Q: What does GGA-PBEsol give for 2H-Ge (under an applied pressure of 1.5 GPa) (remark: without LO-TO splitting)?
A: The top zone-centre optical mode is 297 cm-1.
Experiment gives Ge (4-layer polytype, P63/mmc) at ambient pressure a highest zone-centre phonon of 299 cm⁻¹ (powder, Raman).